DFT results

1. Au1 Pt5 (P4/mmm): TPSS average DOS within approximately ±0.2 eV of the Fermi level 1.437 states/eV per atom
2. Al3 Au2 Cu1 (P3̄m1): r2SCAN average DOS within approximately ±0.2 eV of the Fermi level 0.237 states/eV per atom
3. Heusler NbCo₂Al (Fm3̄m): optB88-vdW average DOS within approximately ±0.2 eV of the Fermi level 0.340 states/eV per atom, average band velocity magnitude at EF 3.128 10⁵ m/s, spin polarization P close to the Fermi level 59.09 %, largest local spin magnetic moment μ_spin 0.996 μ_B [measured: ordered moment 0.67 μB (for Co)]
4. ZrRhNiCu (Pmmm), +1.5% uniaxial strain along [001]: rSCAN average DOS within approximately ±0.2 eV of the Fermi level 0.257 states/eV per atom, average band velocity magnitude at EF 3.335 10⁵ m/s
5. In2 S1 Si1 (R3̄m): r2SCAN average DOS within approximately ±0.2 eV of the Fermi level 0.385 states/eV per atom, average band velocity magnitude at EF 8.150 10⁵ m/s
6. Ca1 Ir1 Sn1 (P4/nmm), ε_biax = -1.5% in the (001) plane: r2SCAN+SOC average DOS within approximately ±0.2 eV of the Fermi level 0.513 states/eV per atom, strain energy 5.718 meV per atom, average in-plane stress (tensile positive) -2.607 GPa
7. Ag4 Ca1 Sb2 (R3̄m): r2SCAN average DOS within approximately ±0.2 eV of the Fermi level 0.139 states/eV per atom
8. hcp Co, under +4.5% shear between [11̄00] and [0001]: LDA (VWN) average DOS within approximately ±0.2 eV of the Fermi level 0.900 states/eV per atom, average band velocity magnitude at EF 3.347 10⁵ m/s, spin polarization P close to the Fermi level -57.10 %, largest local spin magnetic moment μ_spin 1.590 μ_B [measured: unstrained Co (P63/mmc): ordered moment 1.71 μB (powder, for Co)]